Experiment gives Na3Sb (P63/mmc) a = 5.355, c = 9.496 Å (Na3As type) and a density of 2.67 g/cm³ (hexagonal, calculated from crystal structure).
Task: estimate the r²SCAN result for hexagonal trisodium antimonide [P6<sub>3</sub>/mmc].
Answer: lattice constant a 5.320 Å, lattice constant c 9.474 Å, density 2.728 g/cm³, mean distance to the nearest neighbour 3.111 Å, shortest distance from Sb to its first shell of neighbours 3.072 Å and longest distance from Sb to its first shell of neighbours 3.457 Å

When unstrained Ti2AlC (211 MAX phase, P63/mmc) is measured, the density is 4.1 g/cm³. When unstrained Ti2AlC (P63/mmc) is measured, a = 3.063, c = 13.645 Å (powder, X-ray diffraction).
Task: estimate the GGA-PBEsol result for Ti<sub>2</sub>AlC MAX phase (+3% biaxial strain in the (0001) plane).
Answer: lattice constant a 3.129 Å, lattice constant c 13.46 Å, density 3.922 g/cm³, mean distance to the nearest neighbour 2.313 Å, shortest distance from Al to its first shell of neighbours 2.886 Å and longest distance from Al to its first shell of neighbours 3.129 Å

In the lab, CaZn2As2 (CaAl2Si2 type, P-3m1) at ambient pressure shows a = 4.162, c = 7.01 Å (X-ray diffraction) and a density of 5.06 g/cm³ (X-ray density, X-ray diffraction).
Task: estimate the GGA-PBEsol result for CaZn2As2 [P-3m1] (at 4 GPa).
Answer: lattice constant a 4.059 Å, lattice constant c 6.757 Å, density 5.524 g/cm³, mean distance to the nearest neighbour 2.556 Å, shortest distance from Ca to its first shell of neighbours 2.904 Å and longest distance from Ca to its first shell of neighbours 2.904 Å

When unstrained GaN (hexagonal, P63mc) is measured, a = 3.19, c = 5.18 Å. When unstrained GaN (wurtzite, P63mc) is measured, the density is 6.15 g/cm³ (300 K).
Task: estimate the GGA-PBEsol result for gallium mononitride (-2% uniaxial strain along [0001]).
Answer: lattice constant a 3.195 Å, lattice constant c 5.080 Å, density 6.194 g/cm³, mean distance to the nearest neighbour 1.935 Å, shortest distance from Ga to its first shell of neighbours 1.935 Å and longest distance from Ga to its first shell of neighbours 1.941 Å

When NiB (Cmcm) is measured, a = 2.925, b = 7.396, c = 2.966 Å (diffraction, on the paper's own axes) and the density is 7.17 g/cm³ (orthorhombic, theoretical density).
Q: What does GGA-PBEsol give for CrB-type nickel monoboride?
A: The lattice constant a is 2.894 Å, the lattice constant b is 7.302 Å, the lattice constant c is 2.968 Å, the density is 7.360 g/cm³, the mean distance to the nearest neighbour is 1.934 Å and the shortest distance from B to its first shell of neighbours is 1.787 Å.

Measurements on SrGaSnH (P3m1) find a = 4.483, c = 5.191 Å (diffraction).
Task: estimate the r²SCAN result for SrGaSnH [P3m1].
Answer: lattice constant a 4.449 Å, lattice constant c 5.164 Å, density 5.198 g/cm³, mean distance to the nearest neighbour 2.176 Å, shortest distance from Sr to its first shell of neighbours 2.594 Å and longest distance from Sr to its first shell of neighbours 2.594 Å

In experiments on PbTiO3 (P4mm), a = 3.9, c = 4.151 Å (diffraction) and the density is 7.9 g/cm³ (single crystal).
Task: estimate the r²SCAN result for tetragonal lead(II) titanate [P4mm].
Answer: lattice constant a 3.866 Å, density 7.709 g/cm³ and mean distance to the nearest neighbour 1.994 Å

Experimentally, AgI (F-43m) has a = 6.486 Å (zincblende, 300 K) and a density of 5.67 g/cm³ (miersite, calculated from X-ray cell).
Task: estimate the GGA-PBEsol result for gamma-silver monoiodide.
Answer: lattice constant a 6.448 Å, density 5.817 g/cm³, mean distance to the nearest neighbour 2.792 Å and mean distance from Ag to its 4 nearest neighbours 2.792 Å

Measurements on LiH (Fm-3m) at ambient pressure find a density of 0.775 g/cm³ (298 K, X-ray lattice constant). Measurements on LiH (NaCl type, Fm-3m) at ambient pressure find a = 4.08 Å (298 K).
Task: estimate the GGA-PBEsol result for rock-salt lithium hydride (at 5 GPa).
Answer: lattice constant a 3.830 Å, density 0.939 g/cm³, mean distance to the nearest neighbour 1.915 Å, shortest distance from H to its first shell of neighbours 1.915 Å, longest distance from H to its first shell of neighbours 1.915 Å and change in volume -10.38 %

Experimentally, SiO2 (P3221) at ambient pressure has a = 4.916, c = 5.405 Å (diffraction). Experimentally, SiO2 (β-quartz (low-temperature, trigonal), P3121) at ambient pressure has a density of 2.65 g/cm³ (298 K).
Q: What does GGA-PBEsol give for quartz (silicon(IV) oxide) [P3<sub>1</sub>21] (at 4 GPa)?
A: The lattice constant a is 4.779 Å, the lattice constant c is 5.318 Å, the density is 2.845 g/cm³, the mean distance to the nearest neighbour is 1.617 Å, the shortest distance from Si to its first shell of neighbours is 1.617 Å and the longest distance from Si to its first shell of neighbours is 1.624 Å.

In experiments on unstrained AlN (wurtzite, P63mc), a = 3.112, c = 4.982 Å and the density is 3.26 g/cm³ (300 K).
Q: What does GGA-PBEsol give for wurtzite AlN [P63mc] (+1% biaxial strain in the (0001) plane)?
A: The lattice constant a is 3.146 Å, the lattice constant c is 4.958 Å, the density is 3.203 g/cm³, the mean distance to the nearest neighbour is 1.904 Å, the shortest distance from Al to its first shell of neighbours is 1.904 Å and the longest distance from Al to its first shell of neighbours is 1.908 Å.

As measured, unstrained Zr2N2S (P-3m1) has a = 3.605, c = 6.421 Å (powder, diffraction).
Task: estimate the GGA-PBEsol result for Zr<sub>2</sub>N<sub>2</sub>S [P-3m1] (-1% biaxial strain in the (0001) plane).
Answer: lattice constant a 3.557 Å, lattice constant c 6.422 Å, density 5.723 g/cm³, mean distance to the nearest neighbour 2.241 Å, shortest distance from N to its first shell of neighbours 2.104 Å and longest distance from N to its first shell of neighbours 2.186 Å